PBE predicts that MgCd2O3 (P-3m1, no. 164) (-1% biaxial strain parallel to (0001)) has an εzz (z normal to the (0001) plane) of 0.773 %.
Measurements on unstrained InS (Pnnm) find a smallest direct gap of 2.45 eV (single crystal, 290 K, electroreflectance). HSE06@PBE gives InS (R3m, no. 160) (using the InSe cell parameters) a calculated minimum vertical band gap of 1.148 eV.
WC predicts that Y2Re4SnGeC2 (Amm2, no. 38) has an electronic density of states near the Fermi level (within about 0.2 eV) of 0.642 states/eV per atom.
In the lab, Ni (Fm-3m) shows an ordered moment of 0.6 μB (fcc, for Ni, 0 K, neutron diffraction). SCAN predicts that Ni (Fm-3m) has an electronic density of states near the Fermi level (within about 0.2 eV) of 1.123 states/eV per atom, an average Fermi velocity of 3.811 10⁵ m/s, a DOS spin polarization near EF of -75.45 % and a largest atomic spin magnetic moment of 0.844 μ_B.
PBEsol gives SiNb2N3 (P-3m1, no. 164) (-3.6% (0001) biaxial strain, out-of-plane dimension fixed) an electronic density of states near the Fermi level (within about 0.4 eV) of 0.287 states/eV per atom.
PBE+D3(BJ) predicts that HfSSe (C2/m, no. 12) has an incompressibility of 37 GPa.
When MgSnO3 (phase not stated) is measured, the optical gap is 3.38 eV (film, direct allowed, spray-deposited from 1:1 Mg:Sn solution, annealed at 500 C, Tauc plot). LDA gives MgSnO3 (P4mm, no. 99) (using the MgGeO3 cell parameters) a calculated Eg of 0.90 eV.
PBE gives K2CdHgCl6 (P4/mmm) (at 1.5 GPa) a mean atomic volume of 27.9 Å³/atom.
In experiments on WN (hexagonal, P-6m2), the density is 15940 kg/m³, or 15.94 g/cm³. PBEsol gives WN (P63mc) (started as P63mc) a unit cell dimension a of 5.667 Å, a lattice constant c of 5.729 Å, a density ρ of 16.50 g/cm^3, an average nearest-neighbor distance of 2.152 Å and a smallest separation between any tungsten atom and another atom of 2.145 Å.
MS2 predicts that Rb2SiF6 (Fm-3m, no. 225) has a mean atomic volume of 16.8 Å³/atom.
PBEsol predicts that ZrHfSi2 (Pmmm, no. 47) has a unit cell dimension a of 3.827 Å, a cell parameter along the b axis of 3.869 Å, a lattice constant c of 4.665 Å, a density ρ of 7.835 g/cm^3 and an average nearest-neighbor distance of 2.721 Å.
r²SCAN+rVV10 predicts that MoW3S8 (Imm2) (remark: doubtful: it includes the strain energy of another functional's geometry) has a ΔEf of -0.99 eV/atom.